Calculated properties

Cu2Se [No. 224] was studied in vdW-DF3-opt1, where its cell volume per atom equals 23 Å3/atom. In the lab, Cu2Se (F-43m) shows a volume of 16.60 Å³/atom (diffraction).

Within HSE06, Pb2CdSnSe4 [No. 160] (-0.8% uniaxial deformation along [0001]) (remark: without LO-TO splitting) is found to have a top zone-centre optical mode of 161 cm^-1.

Ta2Ti2GeSi [No. 99] was studied in PBEsol, where its bulk modulus K equals 183 GPa.

FrRb3Br4 [No. 65] was studied in r²SCAN+D3(BJ)+SOC, where its cell volume per atom equals 43 Å3/atom.

CaYPS [No. 160] was studied in HSE06, where its calculated energy band gap equals 1.3 eV.

NiGaSn [No. 216] was studied in PET-OMAD-S (machine-learned potential), where its bulk modulus K equals 101 GPa.

Within HSE06, MgAlIn2 [No. 119] ((001)-plane biaxial strain: +3%, cell clamped out of plane) is found to have a minimum optical phonon frequency ω_min at the Γ point (imaginary modes negative) of 78.08 cm^-1.

CdAt3 [No. 5] was studied in PBEsol, where its minimum optical phonon frequency ω_min at the Γ point (imaginary modes negative) equals 22.17 cm^-1, its mean high-frequency relative permittivity equals 7.111 and its direction-averaged n(0) equals 2.667.

Within PBEsol, TiCo7 [No. 225] is found to have a cell volume per atom of 11 Å3/atom.

Cs2Fe4Se3S [No. 38] was studied in SevenNet-l3i5 (machine-learned potential), where its polycrystalline shear modulus in the Voigt-Reuss-Hill approximation equals 27.53 GPa, its Young's modulus E in the Hill approximation equals 68.94 GPa, its Hill-averaged Poisson ratio equals 0.252, its longitudinal sound velocity vl (polycrystalline) equals 3.743 km/s, its polycrystalline transverse sound velocity equals 2.155 km/s and its ΘD (elastic) equals 257.3 K.

defect stannite ZnGa2Se4 was studied in r2SCAN, where its cell volume per atom equals 24 Å3/atom.

Within PBEsol, Al5P2As3 [R3m] is found to have an E_f of -0.5 eV atom⁻¹.